rhombohedral GaBSb2 in R3m, No. 160 by DFT-LDA → cell volume per atom 22.4 A^3/atom
tetragonal MgCuO2 in P4mm, No. 99 by rev-vdW-DF2 → cell volume per atom 13.1 A^3/atom
Y3FeB7 in Cmcm by DFT (PBEsol) → cell volume per atom 11.1 A^3/atom; vs lab value: volume 11.59 Å³/atom (diffraction)
tetragonal CaFe2B2O6 in I4/mcm, No. 140 by PBE+U → cell volume per atom 12.5 A^3/atom
Na2TaNbO6 in P4/m, +3% biaxial strain in the (001) plane by DFT (PBE) → cell volume per atom 12.9 A^3/atom
tetragonal BaLaGaO4 in I4mm, No. 107 by DFT (PBE) → cell volume per atom 14.6 A^3/atom; vs lab value: BaLaGaO4 (P212121): volume 15.42 Å³/atom (diffraction)
rock-salt AlAs in Fm-3m by DFT (PBE) → cell volume per atom 18.6 A^3/atom; vs lab value: AlAs (F-43m): volume 22.67 Å³/atom (diffraction)
orthorhombic tantala in Cmmm, No. 65, +3% isotropic strain within the (001) plane by PET-OMAD-S (machine-learned potential) → cell volume per atom 14.6 A^3/atom; vs lab value: unstrained Ta2O5 (Pmmm): volume 12.73 Å³/atom (diffraction)